Computed values

Crystal; Space group; Theory; Result; measured
Mn5FeGa2; P-4m2; r²SCAN; K0 110 GPa; -
CeHf7O16; P2; r²SCAN; "modulus of rigidity (G) 69 GPa; Young's modulus of elasticity 182 GPa"; -
NbAl₅; R3̄c, No. 167; r²SCAN; "density ρ 3.93 g/cc; E_compound − E_competing phases 57 meV/atom; cohesive energy of the solid 4.33 eV atom⁻¹; density of states at the Fermi energy 0.21 per eV per atom"; -
MoO2; I4/m; r²SCAN+U; atomic volume 14.7 Å^3/atom; MoO2 (P21/c): volume = 10.96 Å³/atom (diffraction)
PtSiS; P213; r²SCAN; atomic volume 16.3 Å^3/atom; -
zinc cyanamide; I4̄2d, No. 122; r²SCAN+rVV10; "maximum M2 (longitudinal acoustic mode) 3.42 10⁻¹⁵ s³/kg; Brillouin figure (n⁷p²/ρv)_max 173.4 10⁻⁹ m² s/kg; pressure dependence of the mean index of refraction d⟨n⟩/dP 8.87 10⁻³ per GPa; maximum stress-optic coefficient 17.2 per TPa"; -
Hf₃BeBN₂; R3m, No. 160; r²SCAN; "density ρ 12.20 g/cc; E_compound − E_competing phases -21 meV/atom; cohesive energy of the solid 6.98 eV atom⁻¹; density of states at the Fermi energy 0.15 per eV per atom"; -
ZrRuSi₂(021) surface; Cmcm, No. 63; r²SCAN; vacuum work function 4.52 eV; -
YZr3Ni5Sb5; P1; r²SCAN; atomic volume 20.3 Å^3/atom; -
Y₄CoGa₃W₄O₂₄; P1, No. 1; HSE; "calculated direct gap Eg^dir 3.78 eV; calculated E_gap with SO coupling 3.71 eV"; -
YTiRuO₆; P2₁/m, No. 11; r²SCAN; heat of formation -2.61 eV atom⁻¹; -
CsRu(CN)₃; R3m, No. 160; r²SCAN+rVV10; atomic volume 17.5 Å^3/atom; -
ordered Na₀.₅Li₁.₅CuSn; I4̄2d, No. 122; r²SCAN, from the optical spectrum; ħω_p (Drude) 5.93 eV; -
As₂Cl₅; P1̄, No. 2; G0W0@r²SCAN, before the exciton; calculated G0W0 band gap without excitonic effects 4.17 eV; -
WSi2N4; P63/mmc; r²SCAN; optical dielectric constant calculated with r2SCAN 6.61; -
Ga₂Ti₆O₁₃; C2/m, No. 12; DD-r²SCANH with spin-orbit coupling; DD-r2SCANH minimum direct gap minus fundamental gap 0.12 eV; -
Na₄PtIn; P6₃/mmc, No. 194; r²SCAN; calculated E_gap 0.00 eV; -
Cs3AgZnGaSb3; Pmn21; HSE06+D3; "density ρ 5.93 g/cc; E_compound − E_competing phases 12 meV/atom"; -
ScTiCN; R3m, No. 160; r²SCAN; total magnetic moment per atom 0.00 μB/atom; -
BiSbTe3; R3m; r²SCAN+rVV10; K0 30 GPa; -
ZnGa₂SiSb₄; I4̄2m, No. 121; HSE06+D3; heat of formation -0.07 eV atom⁻¹; -
SbAsTe₂S; R3m, No. 160; rev-vdW-DF2; total magnetic moment per atom 0.00 μB/atom; -
ordered Mg₀.₅Zn₀.₅Te; P4̄m2, No. 115; r²SCAN+rVV10; "density ρ 4.66 g/cc; E_compound − E_competing phases 21 meV/atom; cohesive energy of the solid 2.89 eV atom⁻¹"; -
Rb3Po4O12; Im-3m; GGA-PBEsol; "Allen–Dynes logarithmic average frequency 38.1 meV; London penetration depth λL in the clean limit 69 nm; clean-limit coherence length 92 nm; superconducting gap anisotropy on the Fermi surface 20 %; λ⟨ω²⟩ 1177 meV²"; -